Calculations on TaSi3C2Ge2 (Pm) with PET-OMat-S (machine-learned potential) yield an atomic volume of 14.6 Å³ per atom.
With PET-OMAD-S (machine-learned potential), we obtain for PdNiGeSi (Pmn2_1) (+4.5% (001) biaxial strain) an atomic volume of 14.4 Å³ per atom.
Calculations on Ti2N (R-3m) with PET-MAD-S 1.6 (machine-learned potential) yield an atomic volume of 12.5 Å³ per atom. In the lab, Ti2N (I41/amd) shows a volume of 12.58 Å³/atom (diffraction).
Calculations on Ga6AsSb5 (Cm) with PBE+D3 yield an atomic volume of 28.6 Å³ per atom.
Calculations on ordered In0.75Ga0.25Sb0.5As0.5 (P3m1) with MACE-MPA-0 (machine-learned potential) yield an atomic volume of 31.5 Å³ per atom.
Calculations on KLaHf2O6 (Amm2) with PBEsol yield an atomic volume of 13.6 Å³ per atom.
Calculations on FeMnB2 (Amm2) with PBE yield an atomic volume of 8.2 Å³ per atom.
With rigid-ion Morse (force field), we obtain for GeSi3O8 (R3m) an atomic volume of 17.9 Å³ per atom.
Calculations on Hg2CuTi-type Ti2CoSi with LDA yield an atomic volume of 12.7 Å³ per atom.
With r²SCAN, we obtain for ordered AlP0.2As0.8 (Cm) an atomic volume of 22.4 Å³ per atom.
With PBEsol, we obtain for AgCu2Al3 (P2/m) an atomic volume of 14.2 Å³ per atom.
With PBEsol, we obtain for hawleyite (CdS) (at 4 GPa) an atomic volume of 23.4 Å³ per atom. Measurements on CdS (F-43m) at ambient pressure find a volume of 24.81 Å³/atom (diffraction).
Calculations on Rb2SbNbO6 (Fm-3m) with LDA yield an atomic volume of 12.9 Å³ per atom.
With PBE, we obtain for Y12Co6Pb (Im-3) an atomic volume of 24.1 Å³ per atom.
Calculations on LuLiH2F2 (R3m) (at 8 GPa) with PBE+D3 yield an atomic volume of 10.4 Å³ per atom.
With PBE, we obtain for InBAsSb (R3m) (at 1 GPa) an atomic volume of 21.6 Å³ per atom.
Calculations on fluorite-type SrF2 with PET-OMat-S (machine-learned potential) yield an atomic volume of 16.8 Å³ per atom. Experiment gives it a volume of 16.26 Å³/atom (diffraction).
Calculations on ordered Cd0.2Hg0.2Zn0.6S (R3m) (+0.8% (0001) biaxial strain) with PBEsol yield an atomic volume of 21.7 Å³ per atom.
With MACE-MPA-0+D3(BJ) (machine-learned potential), we obtain for Y4AsO4Cl (P2/m) (ε_[010] = +0.5%, uniaxial) an atomic volume of 17.2 Å³ per atom.
With PET-OMat-S (machine-learned potential), we obtain for B20 RhGe (P213) an atomic volume of 14.9 Å³ per atom. Measurements on RhGe (Pnma) find a volume of 15.01 Å³/atom (diffraction).
With PBE, we obtain for ordered Ga0.5Al0.5As0.5Sb0.5 (Pmm2) (ε_[100] = -2%, uniaxial) an atomic volume of 26.5 Å³ per atom.
Calculations on LaPt2GeSi (Pmm2) (+4.5% (100) biaxial strain) with PBEsol yield an atomic volume of 19.3 Å³ per atom.
Calculations on cubic perovskite CsCaBr3 (Pm-3m) with PBE yield an atomic volume of 38.5 Å³ per atom.
Calculations on CuPt-ordered InP0.5As0.5 (R3m) with PBEsol yield an atomic volume of 26.8 Å³ per atom.